DFT results

Task: estimate the PBE result for zinc-blende AlAs (F-43m) (at 4 GPa).
Answer: average volume per atom 22.3 Å³ per atom
In experiments on AlAs (F-43m) at ambient pressure, the volume is 22.67 Å³/atom (diffraction).